First-principles data

When orthorhombic lithium thioindate is calculated with an optimally tuned hybrid with spin-orbit coupling, the calculated VBM–CBM gap is 4.01 eV. When it is measured, the band gap is 3.57 eV (orthorhombic wurtzite-type (beta-NaFeO2 type), single crystal, 300 K, optical absorption edge).

When Sr16Ge7RuO32 (P1) is calculated with r²SCANh, the density ρ is 5.04 g cm⁻³ and the energy relative to competing phases is 28 meV per atom.

When Li3Ti2V3O10 (C2/m) (element: O) is calculated with r²SCAN+U, the formation energy of a surface O vacancy is 5.40 eV.

We ran PBEsol on the (021) surface of epsilon1-Cu3Ge (Pmmn) and found that its E_vac − EF is 4.64 eV. In experiments on Cu3Ge (Pmmn), the work function is 4.47 eV (epitaxial film on sapphire, average value, Kelvin probe force microscopy).

When SrAl2SiO3N2 (P212121) is calculated with HSE06, the calculated lowest direct bandgap is 4.44 eV and the calculated band gap in the presence of spin-orbit coupling is 4.44 eV.

We ran r2SCAN on the (110) surface of sigma-phase Nb2Al and found that its surface energy σ is 2.28 J m-2.

When Sc2Hf3Ge4 (P2_1/c) is calculated with r²SCAN+rVV10, the bulk modulus B is 121 GPa.

We ran HSE06 on witherite (barium carbonate) (Pnma) and found that its calculated VBM–CBM gap is 6.27 eV.

We ran r²SCAN+rVV10 on Pr2Zn2I (P6_3/mmc) and found that its density ρ is 6.58 g cm⁻³, its energy relative to competing phases is 12 meV per atom and its N(EF) is 0.68 per eV per atom.

We ran r2SCAN on TbPd5Sn (P4/mmm) (remark: 4f moments left out) and found that its magnetic moment is 0.00 Bohr magnetons per atom.

When KLaAu2Sb2 (P-3m1) is calculated with r2SCAN, the mean atomic volume is 29.4 Å³/atom.

We ran r2SCAN on AlF3 (C2/m) and found that its formation enthalpy is -3.75 eV per atom. When AlF3 (hexagonal, R-3c) is measured, the formation enthalpy is -3.9136 eV/atom (298 K).

We ran r2SCAN on the neutral point defect v_O in Ba3ZnNb2O9 (barium zinc niobate) (P-3m1) and found that its ΔM_tot per vacancy is 0.00 μ_B.

We ran r²SCAN+rVV10 on Cd4MnSeS4 (I-4) (remark: the magnetic order is undecided) and found that its magnetic moment is 0.50 Bohr magnetons per atom.

When the (100) surface of Cu2SnSe2S (Cmc21) is calculated with r2SCAN, the surface energy σ is 0.21 J m-2.

When the point defect Cl_i in ordered ZnSe0.75S0.25 (R3m) is calculated with the study of a defect (r²SCAN, against HSE06's band edges, with one trapped carrier's self-interaction removed), the defect formation energy at mid-gap under the most favorable growth conditions is 2.88 eV and the energy to form the interstitial from its elemental reservoir at a mid-gap Fermi level is 1.66 eV.

When Cu8Al7RhO16 (R-3m) is calculated with B3LYP, the formation enthalpy is -2.20 eV per atom.

When Zr2AlGe (Amm2) is calculated with r2SCAN, the modulus of rigidity (G) is 78 GPa and the Young's modulus E is 193 GPa.

We ran r2SCAN on Sc2CoIr5B2 (P4/mbm) (without spin polarization) and found that its mean atomic volume is 13.0 Å³/atom.

When Lu7Y8CuO16(O2)8 (P1) is calculated with r2SCAN, the magnetic moment is 0.00 Bohr magnetons per atom.

We ran r2SCAN on HfTa4C5 (tetratantalum hafnium pentacarbide) (I4/m) and found that its formation enthalpy is -0.78 eV per atom.

When the (101) surface of Ti2AuBe2 (P4/mbm) is calculated with r2SCAN, the surface energy σ is 2.60 J m-2.

When AgIn2I3 (Pnma) is calculated with r²SCAN+rVV10, the formation enthalpy is -0.41 eV per atom.

When Ba2TaO4 (I4/mmm) is calculated with r2SCAN, the modulus of rigidity (G) is 57 GPa and the Young's modulus E is 149 GPa.